Calculated properties

Mg2TeCl2 (R-3m, rhombohedral)
functional: HSE06+D3
V/N: 23.1 Å³ per atom

Ti2C (dititanium carbide) (Fd-3m, cubic)
functional: r²SCAN+rVV10
V/N: 13.2 Å³ per atom

Ta2Zn2O7 (C2/m, monoclinic)
functional: HSE
theoretical min. direct gap: 5.26 eV

HP-bismuth(III) oxide (P31c, trigonal)
functional: r²SCAN+rVV10
net spin moment: 0.00 μB per atom

AlCdSbTe (R3m, rhombohedral)
functional: a search for surface states (r²SCAN+rVV10)
theoretical intrusion of empty surface bands into the bulk gap: 0.04 eV
theoretical energy by which filled surface states extend into the bandgap: 0.00 eV
theoretical part of the energy gap E_g taken up by surface states: 0.04 eV

Tm3Ag3Sb4 (I-43d)
functional: r²SCAN
remark: 4f moments left out
net spin moment: 0.00 μB per atom

AlLa3C3 (201) surface (Pmma, orthorhombic)
functional: r²SCAN+D4
surface energy σ: 1.21 J/m²

Ag2TeO4 (silver tellurate) (C2/c, monoclinic)
functional: DD-r²SCANH with spin-orbit coupling
energy by which the lowest direct gap exceeds the band gap with the DD-r2SCANH functional: 0.00 eV

AcLa3 (112) surface (I4/mmm, tetragonal)
functional: r²SCAN
surface energy σ: 0.69 J/m²

CdCu2GeTe3S (Cm, monoclinic)
functional: r²SCAN+rVV10
formation enthalpy: -0.26 eV/atom

BeGd2SrO5 (Pna21, orthorhombic)
functional: r²SCAN
mass density: 7.50 g cm⁻³
formation energy with respect to competing phases: 17 meV atom⁻¹
atomisation energy per atom: 6.47 eV/atom

Sr3Ga3Ge2NbO14 (P321, trigonal)
functional: r²SCAN
formation enthalpy: -2.56 eV/atom

BaCu2Se2 (Pnma)
functional: DD-r²SCANH with spin-orbit coupling
theoretical bandgap energy: 1.70 eV
experimental value: optical gap = 1.8 eV (roughly, at room temperature, by optical transmission and diffuse reflectance, on a polycrystal)

Al5Co2 (11-20) surface (P63/mmc, hexagonal), ISPIN = 1
functional: r²SCAN
surface energy σ: 1.71 J/m²

scheelite-type BaWO4 (I41/a)
functional: HSE06+D3
net spin moment: 0.00 μB per atom

B8 barium oxide
functional: r²SCAN+rVV10
elongation of the equilibrium morphology: 1.03
Wulff shape flatness: 1
area fraction of the dominant facet family in the Wulff shape: 34 %
Wulff-averaged surface energy: 0.84 J/m²
formation energy ΔE_f for a 5 nm crystallite: -2.690 eV/atom
sphericity (Wulff construction): 0.96

In3Pd12Ta (241) surface (Cmmm, orthorhombic)
functional: r²SCAN
surface energy σ: 1.47 J/m²

Tc2NbTa (331) surface (Fm-3m, cubic)
functional: r²SCAN
WF: 4.17 eV

C15 HfFe2 (Fd-3m), (210) surface
functional: r²SCAN
surface energy σ: 2.74 J/m²

ZnRhHo (Pnma, orthorhombic)
functional: r²SCAN
K_0: 114 GPa

CaCu3Co4O12 (Im-3)
functional: r²SCAN
elastic shear modulus: 112 GPa
Young modulus: 289 GPa

ilmenite-type MnSnO3 (R-3)
functional: r²SCAN+U+rVV10
formation enthalpy: -1.99 eV/atom

ZnSe (zinc selenide)
functional: r²SCAN+rVV10
formation enthalpy: -0.83 eV/atom
experimental value: formation enthalpy = -38 kcal/mol (298 K)

AlInN2 (P3m1, trigonal)
functional: r²SCAN
high-frequency dielectric constant ε_∞ (r2SCAN): 5.61

AuCu3-type In3Y
functional: r²SCAN
V/N: 24.6 Å³ per atom
experimental value: volume = 24.33 Å³/atom (diffraction)

TeSeO4 (Ima2), (11-1) surface
functional: r²SCAN
surface energy σ: 0.37 J/m²

MoUO5 (Pcca, orthorhombic)
functional: r²SCAN+U
theoretical min. direct gap: 1.26 eV
theoretical fundamental gap including spin–orbit effects: 1.01 eV

Cu2PrGe2 (I4/mmm, tetragonal)
functional: r²SCAN
V/N: 17.7 Å³ per atom

NbHf2C3 (P-3m1, trigonal)
functional: r²SCAN
formation enthalpy: -0.95 eV/atom

GaPSe4 (001) surface (P-42c, tetragonal)
functional: r²SCAN+rVV10
ionization potential (IP): 5.95 eV

GaInS3 (P61, hexagonal)
functional: r²SCAN+rVV10
formation enthalpy: -0.80 eV/atom

MoO2(NO3)2 (molybdenyl nitrate) (P21/c, monoclinic)
functional: r²SCAN+rVV10
net spin moment: 0.00 μB per atom